{"formula": "Cr₅P₄I₄", "sg": "P3m1, no. 156", "case": "+3% biaxial (0001) strain at constant perpendicular cell length", "xc": "PBEsol", "net magnetic moment μ [Bohr magnetons per atom]": 1.0}
{"formula": "Fe₂Co₃Ni", "sg": "P3m1, no. 156", "xc": "MACE-MPA-0 (machine-learned potential)", "mean atomic volume [A^3/atom]": 11}
{"formula": "In₁₀GaPb", "sg": "C2, no. 5", "xc": "r2SCAN", "remark": "doubtful: it includes the strain energy of another functional's geometry", "formation energy from the elements [eV per atom]": 0.0}
{"formula": "MgZn3O4", "sg": "Pmm2", "case": "+0.75% biaxial strain in the (001) plane", "xc": "HSE06@PBE", "calculated Eg [eV]": 2.9, "experimental value": "MgZn3O4 (alloy, P63mc): band gap = 3.83 eV (film, optical absorption)"}
{"formula": "HfSi₅C₆", "sg": "P3m1, no. 156", "xc": "SCAN", "CBM effective mass [mₑ]": 0.48}
{"formula": "Sn7Si5", "sg": "P3m1", "case": "+2.4% uniaxial strain along [11-20], other dimensions held", "xc": "PBEsol", "E_strain [meV per atom]": 3.962, "longitudinal stress in uniaxial tension (+) or compression (−) [GPa]": 1.817}
{"formula": "ordered W₀.₅Mo₀.₅Te₂", "sg": "P-6m2, no. 187", "case": "pressure: 2 GPa", "xc": "HSE06", "calculated direct band gap [eV]": 1.430}
{"formula": "ZrCoBi", "sg": "F-43m", "xc": "r2SCAN", "hole effective mass mh* harmonically averaged over directions [mₑ]": 1.163}
{"formula": "MgCdZnS₃", "sg": "P3m1, no. 156", "xc": "SevenNet-l3i5 (machine-learned potential)", "lowest optical phonon frequency at Γ (imaginary shown as negative) [1/cm]": 43.93}
{"formula": "ordered BeI₁.₂₅Br₀.₇₅", "sg": "P1, no. 1", "xc": "HSE06@PBE", "calculated direct band gap [eV]": 5.406}
{"formula": "scheelite-type YCrO₄", "case": "biaxially strained by -2% in the (001) plane", "xc": "SCAN", "electronic DOS in a window of about ±0.4 eV centered on the Fermi energy [states/eV per atom]": 0.234, "spin polarization near the Fermi level [%]": 99.99, "largest atomic spin magnetic moment [μB]": 0.992}
{"formula": "LiAgSe", "sg": "P4/nmm, no. 129", "case": "biaxially strained by +2% in the (001) plane", "xc": "revTPSS", "E_strain [meV per atom]": 2.099, "mean in-plane normal stress in the tension-positive convention [GPa]": 1.544}